Computed values

| crystal | space group | experimental value | functional | shear modulus [GPa] | tensile modulus [GPa] | Poisson ratio | ρ [g/cm³] | K [GPa] | universal anisotropy factor AU |
|---|---|---|---|---|---|---|---|---|---|
| YbOsB2 | Pnma | - | DFT-r2SCAN | 140 | 345 | 0.23 | 13.3 | 212 | 0.14 |
| Ti2AlC MAX phase | - | shear modulus 118 GPa (polycrystal, ultrasonic speeds of sound), Young's modulus 277 GPa (polycrystal, ultrasonic speeds of sound), Poisson's ratio 0.169 (300 K, resonant ultrasound spectroscopy), density 4.11 g/cm³, bulk modulus 144 GPa (MAX phase) | DFT-r2SCAN | 123 | 289 | 0.17 | 4.04 | 147 | 0.01 |
| MoRh2Pt | Ama2 | - | DFT-r2SCAN | 116 | 307 | 0.33 | 14.3 | 293 | 0.15 |
| SrBiGaO4 | Cmcm | - | DFT-r2SCAN | 25.6 | 69.6 | 0.36 | 6.41 | 76.3 | 3.2 |
| Pu(SO4)(TeO3) | P2_1/c | - | r2SCAN+rVV10 | 38.2 | 94.8 | 0.24 | 6.59 | 56.3 | 0.66 |
| Li2MgSi | P-43m | - | DFT-r2SCAN | 42.5 | 98.0 | 0.15 | 1.72 | 46.9 | 1.1 |
| VPd5 | Cmmm | - | DFT-r2SCAN | 65.5 | 175 | 0.34 | 11 | 183 | 1.3 |
| SrMg5Ag2 | Immm | - | DFT-r2SCAN | 17.6 | 46.0 | 0.31 | 3.60 | 39.7 | 1.5 |
| NaLuCl4 | Pbcn | - | r2SCAN+rVV10 | 10.6 | 27.5 | 0.30 | 3.61 | 22.0 | 0.33 |
| MgZrRhIn | F-43m | - | DFT-r2SCAN | 49.6 | 131 | 0.32 | 7.70 | 124 | 2.4 |
| CoAuS2 | P63/mmc | - | DFT-r2SCAN | 48.1 | 127 | 0.32 | 7.89 | 109 | 2.1 |
| YPtAl4 | Cmcm | - | DFT-r2SCAN | 58.4 | 147 | 0.26 | 5.92 | 103 | 0.39 |